{"formula": "NaCl-type yttrium antimonide", "xc": "PET-OMat-S (machine-learned potential)", "formation energy from the elements [eV atom⁻¹]": -1.16, "expt.": "formation enthalpy -249.3 kJ/mol (powder, high-temperature direct synthesis calorimetry)"}
{"formula": "α-potassium bifluoride", "case": "point defect Ca_K, site fraction 1/8", "xc": "r2SCAN meta-GGA", "a-axis length [angstrom]": 5.576, "lattice parameter c [angstrom]": 6.943, "avg. dopant–NN distance (8 neighbors) [angstrom]": 2.400, "volume change per atom [%]": 2.396}
{"formula": "Li4AlGa3O8", "sg": "C2", "xc": "DFT-LDA", "remark": "doubtful", "directional harmonic mean hole mass ⟨1/m_h*⟩⁻¹ [mₑ]": 2.320}
{"formula": "GeBi2Te4", "sg": "R3m", "case": "ultrathin sheet, 2 layers thick", "xc": "r2SCAN+rVV10", "remark": "doubtful", "E_vac − E_VBM [eV]": 4.26}
{"formula": "cobalt trifluoride", "sg": "R-3c", "xc": "PBE+U", "remark": "not the ground state", "computed energy gap [eV]": 0.00}
{"formula": "SnPtSSe3", "sg": "P3m1", "case": "point defect As_Se (site 1 of 3), site fraction 1/12", "xc": "PBE+D3(BJ)", "substitutional energy [eV]": 0.45}
{"formula": "CdHgTe2(11-20) slab", "sg": "P3m1", "case": "4.6 Å thick film", "xc": "r2SCAN meta-GGA", "E_vac − E_VBM [eV]": 5.59}
{"formula": "In2PSb(11-20) slab", "sg": "R3m", "case": "6.6 Å thick film", "xc": "DFT (PBE)", "E_vac − E_CBM [eV]": 4.52}